Formula & Space group & System & Functional & Remark & Formation energy from the elements [eV atom⁻¹] & experiment \\
\hline
SnHfCa$_{2}$O$_{6}$ & #25 & - & DFT (PBEsol) & - & -2.82 & - \\
ScGe$_{2}$SbTe$_{5}$ & #156 & - & DFT-LDA & - & -0.41 & - \\
ordered Ge$_{0.5}$SiSn$_{0.5}$C & #44 & - & LAK & - & 0.44 & - \\
Rh2CoNiAl4 & P4/mmm & - & PET-OMat-S (machine-learned potential) & - & -0.82 & - \\
Al$_{2}$NP & #156 & - & r2SCAN meta-GGA & - & -0.84 & - \\
ordered CdS$_{0.25}$Se$_{0.25}$Te$_{0.5}$ & #6 & - & PW91 & doubtful: it includes the strain energy of another functional's geometry & -0.54 & - \\
ordered Hf$_{0.25}$Zr$_{0.25}$Ti$_{0.5}$O$_{2}$ & #3 & - & DFT (PBE) & - & -3.26 & - \\
Al$_{2}$ZnNi$_{2}$Fe & #6 & - & DFT (PBE) & - & -0.41 & - \\
Sn$_{4}$C$_{3}$Ge & #160 & - & r2SCAN+rVV10 & - & 0.71 & - \\
BiSbBr$_{6}$ & - & sheet & DFT (PBEsol) & - & -0.83 & - \\
CdCl$_{2}$ & #164 & - & DFT-LDA & doubtful: it includes the strain energy of another functional's geometry & -1.24 & CdCl2 (C19, R-3m): formation enthalpy = -391.5 kJ/mol (298.15 K) \\
PSbO$_{4}$ & #65 & - & DFT-LDA & - & -1.70 & - \\
In2Ga3AlSb6 & P3m1 & - & DFT (PBEsol) & - & -0.07 & - \\
ScGe2InTe5 & P3m1 & - & MACE-MPA-0 (machine-learned potential) & doubtful: it includes the strain energy of another functional's geometry & -0.45 & - \\
NbAg$_{3}$Se$_{4}$ & #46 & - & DFT (PBE) & doubtful: it includes the strain energy of another functional's geometry & -0.22 & - \\
Ni3Fe & Fm-3m & - & DFT (PBE) & - & 0.02 & - \\
NbOSe & #65 & - & r2SCAN meta-GGA & doubtful: it includes the strain energy of another functional's geometry & -1.69 & - \\
Ru$_{2}$LaCaO$_{6}$ & #225 & - & SevenNet-l3i5 (machine-learned potential) & - & -1.81 & - \\
GeYSb$_{3}$Te$_{7}$ & #156 & - & rev-vdW-DF2 & - & -0.38 & - \\
BiAg$_{2}$ & #166 & - & RPBE & doubtful: it includes the strain energy of another functional's geometry & 0.22 & - \\
Ni$_{2}$Fe & #65 & - & DFT (PBE) & - & -0.07 & - \\
ordered Na$_{0.5}$Li$_{0.5}$TaO$_{3}$ & #155 & - & DFT (PBEsol) & - & -2.72 & - \\
NiCu2 & Fm-3m & - & r2SCAN meta-GGA & - & 0.48 & - \\
AlFeCo$_{2}$ & #63 & - & DFT (PBEsol) & - & -0.31 & AlFeCo2 (alloy, Pm-3m): formation enthalpy = -90 kJ/mol (298 K, high-temperature direct synthesis calorimetry) \\